According to r²SCAN+rVV10, W3ReSe8 in Imm2 has a lattice parameter a of 3.281 Å, a unit-cell parameter b of 26.32 Å and a c of 5.724 Å.
At the DFT (PBEsol) level, Cd5ZnS2Se4 in P31m shows an average volume per atom of 26.0 Å³ per atom.
According to rev-vdW-DF2, SnGe3P4 in C2/m has an average volume per atom of 23.0 Å³ per atom.
According to r²SCANh, the Zn_Hg defect (site 2 of 2) in CdHg2Se3 in Cc (1 in 12) has a computed largest gap near EF of 0.511 eV and a computed ε(lowest unoccupied) − ε(highest occupied) of 0.511 eV.
According to hybrid DFT (HSE06), Nb8CuRh7 in I4/mmm (middle pair) has a density of states within about 0.4 eV of the Fermi energy of 0.692 states/eV per atom.
At the MACE-MPA-0 (machine-learned potential) level, Na2Li2V4Se5S3 in Cm shows an average volume per atom of 18.1 Å³ per atom.
According to DFT (PBEsol), the La_Y defect (next to 2 Ir and 4 Te) in Y4IrTe3 in Cmmm (1 in 16) has a density of states within about 0.4 eV of the Fermi energy of 0.606 states/eV per atom.
At the DFT (r2SCAN) level, HfZr3Pd2(110) surface in P4mm (4.7 Å film) shows an electron work function of 3.93 eV.
At the DFT (r2SCAN) level, La2AlGaO6 in P21/c shows an ε(0) of 26.9.
At the r²SCAN+SOC level, TiW2(001) surface in I4/mmm (4.7 Å film) shows a density of states within about 0.2 eV of the Fermi energy of 1.022 states/eV per atom.
According to vdW-DF-C09, Rh7Ni2 in P-31m (remark: doubtful: it includes the strain energy of another functional's geometry) has a ΔHf of 0.06 eV atom⁻¹.
According to hybrid DFT (HSE06), YGaO3 in C2/c has a computed largest gap near EF of 5.063 eV and a computed ε(lowest unoccupied) − ε(highest occupied) of 5.063 eV.
At the PBEsol+DMFT level, Ba2Ti5O9 in P4/mmm shows a maximum long-time d-shell magnetic moment in the paramagnetic phase of 0.251 μB and a largest unscreened (instantaneous) d-shell local moment of 1.443 μB.
According to vdW-DF3-opt1, VPd2Cu in P4/mmm has a density of states within about 0.2 eV of the Fermi energy of 0.890 states/eV per atom.
At the rVV10 level, Co2AsTe2 in P63/mmc shows a ΔHf of -0.15 eV atom⁻¹.
At the DFT (r2SCAN) level, La2SbO2(101) surface in I4/mmm (7.7 Å film) shows a computed E_gap of 0.00 eV. When La2SbO2 (anti-ThCr2Si2 type tetragonal, I4/mmm) is measured, the band gap is 0.17 eV (film, optical absorption).
At the DFT (r2SCAN) level, YPS in P4_32_12 shows a bulk elastic modulus of 158 GPa. In experiments on Y2Si2O7 (γ, P21/c), the bulk modulus is 112 GPa (ceramic).
According to DFT-LDA, the (100) surface of Ga2Al5N7 in C2/m (9.1 Å film) (remark: doubtful: the cells may differ in a second way, such as a distortion that only some of them made, so their differences needn't come from the stated change) has a conduction band minimum below the vacuum level of 3.18 eV.
At the PET-MAD-S 1.6+D3(BJ) (machine-learned potential) level, MgBeSe2 in Cm shows an average volume per atom of 21.0 Å³ per atom.
At the DFT (r2SCAN) level, V5Cu in P2/m shows a bulk elastic modulus of 187 GPa.
According to DFT (PBEsol), Y3AgZn2 in P4/mmm has an average volume per atom of 22.1 Å³ per atom.
At the HISS level, Ca4ZnO5 in I4 shows a computed lowest direct bandgap of 5.876 eV.
According to DFT (r2SCAN), the (010) surface of Pb3SnSe4 in C2/m (10.7 Å film) has an average nearest-neighbor distance of 2.888 Å, a film thickness measured between the outermost atomic centers of 8.539 Å and a shortest nearest-neighbor distance of 2.761 Å.
According to hybrid DFT (HSE06), the Ag_Cu^× defect in AgCu4In in F-43m (24-atom cell, from the pure elements) (remark: doubtful: it includes the strain energy of another functional's geometry) has a formation energy E_f of 0.57 eV.
According to DFT (PBEsol), the Hf_Sb defect in Ba2HoSbO6 in Fm-3m (1 in 4) (remark: not the ground state; doubtful) has a lattice parameter a of 8.398 Å, a mean dopant-site bond length (CN = 6) of 2.061 Å and a relative change in mean atomic volume of 0.178 %.
According to HISS, the Ge_In defect (site 1 of 6) in Au5Ag4In6 in Cm (1 in 18) has a density of states within about 0.4 eV of the Fermi energy of 0.287 states/eV per atom.
At the DFT (PBEsol) level, Ga3Al4N7 in R-3m shows a bulk elastic modulus of 251 GPa.
At the r²SCAN+SOC level, Ba2Sr3Pd(100) surface in Immm (11.0 Å film) shows a density of states within about 0.2 eV of the Fermi energy of 1.089 states/eV per atom.
According to OFR2, In8Te4Se3S in P3m1 has a computed ε(lowest unoccupied) − ε(highest occupied) of 0.036 eV.
According to HSEsol, the P_S defect (site 3 of 5) in a sheet of Mo3S5Te (1 in 15) (remark: doubtful) has a conduction band minimum below the vacuum level of 4.95 eV.
According to hybrid DFT (HSE06), 3R-copper aluminum dioxide has a lattice parameter a of 2.855 Å and a c of 16.93 Å. In the lab, it shows a = 2.854, c = 16.926 Å (delafossite, single crystal, hexagonal setting, single-crystal X-ray diffraction).
At the hybrid DFT (HSE06) level, a (010)-oriented film of TaW2Mo (about 11 Å thick (on the ordered crystal's own axes)) shows a density of states within about 0.2 eV of the Fermi energy of 0.481 states/eV per atom.